Calculated properties

- W2MoO9 in Cmmm, +1% uniaxial strain along [010]: GGA-PBEsol (remark: doubtful: the gap is so narrow that the bands may be inverted) electron band mass 0.22 m_e
- B1 lutetium nitride: HSE calculated lowest direct band-gap energy E<sub>dir</sub> 1.623 eV; vs lab value: smallest direct gap 1.55 eV (optical absorption edge)
- Ir<sub>4</sub>Li<sub>8</sub>MgMn<sub>3</sub> in P-42m: GGA-PBE average volume per atom 13.7 Å³/atom
- GeNiSi in F-43m: GGA-PBE (remark: without LO-TO splitting) highest Γ-point phonon frequency 262 cm⁻¹